Calculated properties

* Ti13Rh4Pt15N6 (space group Pm-3m): DFT (PBEsol) cell volume per atom 13.1 A^3/atom
* W8MoCd (space group C2/m): r2SCAN meta-GGA formation energy per atom 0.06 eV/atom
* La6PtBr10 (space group P-1): HSE06 hybrid DFT theoretical smallest direct band-gap energy Eg,dir 0.71 eV, theoretical band gap with SOC 0.71 eV
* ZnCN2 (space group P4122): r2SCAN meta-GGA theoretical electronic band gap 2.55 eV [experiment: ZnCN2 (I-42d): band gap = 4.32 eV (indirect gap)]
* SrLaTe2 (space group P4/mmm): r2SCAN+rVV10 cell volume per atom 34.9 A^3/atom
* ordered K0.875Li0.125Si (space group Pa-3): r2SCAN+rVV10 net magnetic moment μ 0.00 μB/atom
* Si9O4N6 (space group P2_1): r2SCAN meta-GGA density ρ 2.62 g/cm3, formation energy ΔEcp relative to the most competing phases 69 meV atom⁻¹, cohesive energy Ec 5.94 eV/atom
* Zr20Sb12N3Br (space group P-31m): r2SCAN meta-GGA G-modulus 59 GPa, Young's modulus E 152 GPa
* Mn4Sn3 (space group Pnma), (103) surface: r2SCAN meta-GGA WF 4.45 eV
* Li2Te2O5 (space group P21): r2SCAN meta-GGA formation energy per atom -1.47 eV/atom
* Nd3Er4Pt3 (space group P6_3mc): r2SCAN meta-GGA formation energy per atom -0.89 eV/atom
* BaAgScSe3 (space group Cmcm): r2SCAN meta-GGA net magnetic moment μ 0.00 μB/atom
* SrAl2O4 (space group Pnma), (100) facet: r2SCAN meta-GGA ionization potential (IP) 3.00 eV
* Li2SiO3 (space group Cmc2_1): r2SCAN meta-GGA density ρ 2.55 g/cm3, formation energy ΔEcp relative to the most competing phases -42 meV atom⁻¹, cohesive energy Ec 5.46 eV/atom [experiment: density = 2530 kg/m³ (298 K, theoretical density)]
* K4Cu2Te2S (space group P-1): r2SCAN meta-GGA formation energy per atom -0.89 eV/atom
* FePd2Au2 (space group I4/mmm), (001) facet: r2SCAN meta-GGA WF 5.04 eV
* Na2Ni2N (space group P4/mmm): r2SCAN meta-GGA bulk modulus B 93 GPa
* Cd4ZnBe3S8 (space group Pc): G0W0 with spin-orbit coupling theoretical electronic band gap 3.72 eV
* AgCuAl2Te4 (space group I-4), (110) facet: r2SCAN+rVV10 specific surface energy 0.48 J m⁻²
* CoNb4S9 (space group Cm), (001) surface: r2SCAN+rVV10 specific surface energy 0.12 J m⁻²
* Cu2AuV3O12 (space group C2/c): r2SCAN+U cell volume per atom 15.0 A^3/atom
* KAlSiO4 (space group I-4): HSE06 hybrid DFT theoretical smallest direct band-gap energy Eg,dir 6.45 eV
* Li8GeO6 (space group P63cm), (10-10) surface: r2SCAN meta-GGA specific surface energy 0.83 J m⁻²
* AgAlGeS4 (space group I-4): HSE06 hybrid DFT net magnetic moment μ 0.00 μB/atom